Calculated properties

[r2SCAN meta-GGA] Na2CeTeO6 (R-3): calculated electronic band gap = 2.27 eV
[HSE06 hybrid DFT] C4H6HgN8 (I41/a): calculated electronic band gap = 5.41 eV
[r2SCAN+rVV10] Ca2 La1 Se3 (Immm): calculated electronic band gap = 0.00 eV
[r2SCAN meta-GGA] Hf4 N3 S1 (P6₃/mmc): calculated electronic band gap = 0.00 eV
[HSE06 hybrid DFT] SnTc2F8 (C2/m): calculated electronic band gap = 3.15 eV
[HSE06 hybrid DFT] At1 Fr1 O8 S2 (C2/m): calculated electronic band gap = 3.94 eV
[r2SCAN meta-GGA] Na1 Pt1 Se3 U1 (Cmcm): calculated electronic band gap = 0.00 eV
[HSE06 hybrid DFT] Bi2 O2 Se3 Sr2 (C2/m): calculated electronic band gap = 1.69 eV
[r2SCAN+rVV10] Ac2 O10 Ti3 Tl2 (I4/mmm): calculated electronic band gap = 1.78 eV
[r2SCAN+rVV10] O6 P4 S1 (P2₁/c): calculated electronic band gap = 3.70 eV
[r2SCAN meta-GGA] Ca1 Ge1 Mn1 (P4/nmm): calculated electronic band gap = 0.25 eV
[HSE06 hybrid DFT] Fe1 Ir1 O8 Sr4 (Cmmm): calculated electronic band gap = 0.71 eV
[HSE06 hybrid DFT] Cl1 I2 Pu1 (Immm): calculated electronic band gap = 2.52 eV
[r2SCAN+rVV10] Al1 Br5 In1 Li1 (C2/c): calculated electronic band gap = 3.64 eV
[r2SCAN meta-GGA] Co1 P2 (P2₁/c): calculated electronic band gap = 0.56 eV [observed: band gap 0.34 eV (powder, temperature dependence of resistivity)]
[HSE06 hybrid DFT] C₁₄H₁₃N₅OZn (P1̄): calculated electronic band gap = 3.40 eV
[HSE06 hybrid DFT] Br6 Ce1 Pt1 (C2/m): calculated electronic band gap = 1.60 eV
[r2SCAN+rVV10] RbYPuBr6 (P-31c): calculated electronic band gap = 0.60 eV
[HSE06 hybrid DFT] Pb1 Sn3 Te4 (Cmmm): calculated electronic band gap = 0.24 eV
[HSE06 hybrid DFT] Cr4 Ga1 Mn1 S8 (F4̄3m): calculated electronic band gap = 0.00 eV
[HSE06 hybrid DFT] LiAg2YBr6 (R-3): calculated electronic band gap = 4.23 eV
[HSE06 hybrid DFT] Br2 Gd1 I4 Rb3 (C2): calculated electronic band gap = 4.52 eV
[HSE06 hybrid DFT] K2 O4 Sr1 Ti1 (Pmn2₁): calculated electronic band gap = 4.89 eV
[r2SCAN meta-GGA] CsAuI4O12 (P-1): calculated electronic band gap = 2.37 eV [observed: CsAuI4O12 (C2): band gap 2.6 eV]
[HSE06 hybrid DFT] NaCuF4 (P21/c): calculated electronic band gap = 3.72 eV
[HSE06 hybrid DFT] Au1 Cl6 Mn1 Tl1 (C2): calculated electronic band gap = 1.59 eV
[HSE06 hybrid DFT] I5 K2 P1 (I4mm): calculated electronic band gap = 2.39 eV
[HSE06 hybrid DFT] Cd1 Rb2 Te6 U2 (C2/m): calculated electronic band gap = 1.86 eV
[GW (G0W0@r2SCAN)] Fe1 Nb1 O4 (C2/m): calculated electronic band gap = 3.11 eV [observed: Fe1 Nb1 O4 (phase not stated): optical gap 2.05 eV (indirect, photoelectrolysis quantum efficiency)]
[HSE06 hybrid DFT] Ca2 Ir1 O5 Sr1 (Immm): calculated electronic band gap = 0.95 eV
[r2SCAN meta-GGA] Ga3 Nb1 Sc2 (Cmmm): calculated electronic band gap = 0.00 eV
[HSE06 hybrid DFT] Mo1 O4 V1 Zn1 (C2/c): calculated electronic band gap = 1.94 eV